- AgCl3Mg [No. 148], (11-20) slab, slab thickness = 9.7 Å: HISS electron affinity (EA) 3.4 eV
- UPtGa [P-62m]: r2SCAN electronic DOS in a window of about ±0.4 eV centered on the Fermi energy 0.973 states/eV per atom, spin polarization around the Fermi energy 54.36 %, maximum spin magnetic moment on a single atom 2.331 μ_B
- AlAs2In6Sb5 [No. 8], neutral In-on-Sb antisite defect (site 1 of 5), cell size N_atoms = 42: r2SCAN+D3(BJ) (remark: doubtful: the moment doesn't fit the electron count, so bands are partly filled on this k-mesh) total spin magnetic moment of the cell 0.756 μ_B, maximum spin magnetic moment on a single atom 0.084 μ_B
- LaVO4 [P21/c], In substituting for V, 12.5% In: r2SCAN computed E_gap (HOMO-LUMO) 1.066 eV
- matlockite-type BaFI [No. 129]: r2SCAN unit-cell parameter a 4.671 Å, unit cell dimension c 8.040 Å [experiment: a = 4.654 Å]
- AuCaCuGe2 [No. 119], (100) slab, slab thickness = 6.3 Å: PBEsol E_vac − EF 4.1 eV
- Al2AsInP2 [No. 8]: LAK computed minimum vertical band gap 2.395 eV
- RbLiPdF6 [P312]: WC (remark: doubtful) effective mass of electrons 5.69 m_0
- BiZr [No. 198]: HSE06 (remark: doubtful: it includes the strain energy of another functional's geometry) formation enthalpy -0.5 eV per atom
- GaInScZr [No. 99], (110) slab, slab thickness = 8.7 Å: PBEsol electronic DOS in a window of about ±0.2 eV centered on the Fermi energy 0.917 states/eV per atom
- As2CoRh [No. 31]: r2SCAN V/N 14 Å³ per atom
- β-HgS, substitutional Au impurity at the Hg site, 1/27 substitution: r2SCAN (remark: doubtful) total spin magnetic moment of the cell 0.500 μ_B, maximum spin magnetic moment on a single atom 0.097 μ_B
- AgSr4 [No. 87]: PBEsol softest optical mode frequency at q = 0 (negative if unstable) 38.13 cm-1
- SbSiTi [No. 129]: HSE06 electronic DOS in a window of about ±0.2 eV centered on the Fermi energy 0.369 states/eV per atom
- AgAl2Cu2 [No. 83]: PET-MAD-S 1.6 (machine-learned potential) bulk modulus B 111 GPa
- ordered Mg0.5Zn0.5O [No. 51], substitutional Ga impurity at the Zn site (site 1 of 2), 1/8 substitution: optB86b-vdW (remark: doubtful: it includes the strain energy of another functional's geometry) substitutional energy 1.2 eV